formula & symmetry & case & theory & maximum spin magnetic moment on a single atom [μB] & measured \\
\hline
Ba2ZrRuO6 & No. 225 & on the lattice of Ba2TiRuO6 & HSE06 & 1.135 & - \\
Fe4Ta2O9 & No. 1 & - & PBE+U & 3.750 & - \\
Li2NiW2O8 & No. 2 & - & PBE+U & 1.800 & ordered moment = 1.8 μB (triclinic, for Ni, 1.5 K, neutron powder diffraction) \\
Cs2Na2VO4 & No. 12 & - & PBE+U & 0.960 & - \\